First-principles data

crystal & symmetry & system & functional & remark & highest zone-center phonon [cm-1] & observed \\
\hline
trigonal ordered HgSe$_{0.5}$Te$_{0.5}$ & No. 156 & - & DFT (PBE) & without LO-TO splitting & 148 & - \\
3R-MoSSe & No. 160 & -3% biaxial strain in the (0001) plane & optB88-vdW & without LO-TO splitting & 432 & MoSSe (P3m1): highest zone-centre phonon = 442 cm⁻¹ (film, 1 layer, 10 K, Raman) \\
tetragonal ordered Ge$_{0.75}$Si$_{0.25}$ & No. 115 & +2% uniaxial strain along [001], other dimensions held & DFT (PBE) & without LO-TO splitting & 375 & - \\
monoclinic HfSi$_{5}$N$_{8}$ & No. 6 & - & SevenNet-0 (machine-learned potential) & without LO-TO splitting & 1062 & - \\
orthorhombic VWSe$_{4}$ & No. 65 & - & DFT (PBE) & without LO-TO splitting & 288 & - \\
rhombohedral Al$_{4}$NPAs$_{2}$ & No. 160 & - & GFN1-xTB (tight binding) & without LO-TO splitting & 567 & - \\
cubic ordered Hf$_{0.5}$Ti$_{0.5}$O$_{2}$ & No. 216 & - & DFT (PBE) & without LO-TO splitting & 972 & - \\
MoWTaS$_{6}$ & - & two-dimensional (2D) nanosheet, +2.4% biaxial strain in its plane & PET-OMAD-S (machine-learned potential) & without LO-TO splitting & 420 & - \\
trigonal NbSi$_{4}$C$_{5}$ & No. 156 & - & GFN1-xTB (tight binding) & without LO-TO splitting & 808 & - \\
rhombohedral Al$_{3}$GaIn$_{3}$P$_{7}$ & No. 160 & - & GFN1-xTB (tight binding) & without LO-TO splitting & 397 & - \\
trigonal ordered NbS$_{1.5}$Se$_{0.5}$ & No. 156 & - & GFN1-xTB (tight binding) & without LO-TO splitting & 340 & - \\
cubic ordered Si$_{0.375}$Ge$_{0.625}$ & No. 215 & -0.5% biaxial strain in the (001) plane & Tersoff (force field) & without LO-TO splitting & 443 & - \\
CaMg2As2 & P-3m1 & +1.6% biaxial strain in the (0001) plane & DFT (PBEsol) & without LO-TO splitting & 270 & - \\
tetragonal NiW & No. 123 & -2.4% biaxial strain in the (001) plane & PET-OMat-S (machine-learned potential) & without LO-TO splitting & 226 & - \\
cubic TiSrO$_{3}$ & No. 221 & +1% biaxial strain in the (110) plane & DFT (PBE) & without LO-TO splitting & 506 & unstrained TiSrO3 (cubic perovskite, Pm-3m): highest zone-centre phonon = 544 cm⁻¹ (single crystal, 300 K, infrared ellipsometry) \\
Mn2HgGe & Pmmm & - & PET-OMat-S (machine-learned potential) & without LO-TO splitting & 219 & - \\
tetragonal NiCuFe$_{6}$ & No. 123 & - & MACE-MPA-0 (machine-learned potential) & without LO-TO splitting & 263 & - \\
D022 Al$_{3}$Ta & No. 139 & -1% uniaxial strain along [001] & EAM (force field) & without LO-TO splitting & 275 & - \\
Mo3Ni2Si10 & I4/mmm & - & PET-OMat-S (machine-learned potential) & without LO-TO splitting & 401 & - \\
rhombohedral Sb$_{2}$S$_{3}$ & No. 166 & -2.4% biaxial strain in the (0001) plane & PBE+D3(BJ) & without LO-TO splitting & 306 & - \\
Mg3Sb2 & P-3m1 & -0.75% biaxial strain in the (0001) plane & MACE-MPA-0+D3(BJ) (machine-learned potential) & without LO-TO splitting & 254 & - \\
rhombohedral ordered AlP$_{0.5}$As$_{0.5}$ & No. 160 & - & DFT (PBEsol) & without LO-TO splitting & 416 & - \\
trigonal LuScO$_{3}$ & No. 156 & - & MACE-MPA-0 (machine-learned potential) & without LO-TO splitting & 519 & - \\
trigonal AlGaInSb$_{3}$ & No. 156 & - & DFT (PBEsol) & without LO-TO splitting & 313 & - \\
cubic ordered In$_{0.75}$Ga$_{0.25}$Sb & No. 215 & - & DFT-LDA & without LO-TO splitting & 197 & - \\
monoclinic FeGeSiO$_{6}$ & No. 3 & - & MACE-MPA-0 (machine-learned potential) & without LO-TO splitting & 978 & - \\
tetragonal LaBC & No. 107 & - & PET-OMat-S (machine-learned potential) & without LO-TO splitting & 1420 & - \\
CSiO4 & P321 & - & DFT-LDA & without LO-TO splitting & 1396 & - \\
AgCdInSb2 & Cmc21 & - & PET-MAD-S 1.6 (machine-learned potential) & doubtful: it relaxed to a cell whose proportions differ from the given one's by over 8%; without LO-TO splitting & 169 & - \\
GeSe & - & sheet, -1.5% biaxial strain in its plane & PET-OMat-S (machine-learned potential) & doubtful: it relaxed to a cell whose proportions differ from the given one's by over 8%; without LO-TO splitting & 228 & - \\
tetragonal SbS$_{2}$F & No. 131 & - & SevenNet-0 (machine-learned potential) & without LO-TO splitting & 272 & - \\
TiSiC2 & R3m & -1.6% uniaxial strain along [0001] & PET-OMAD-S (machine-learned potential) & without LO-TO splitting & 757 & - \\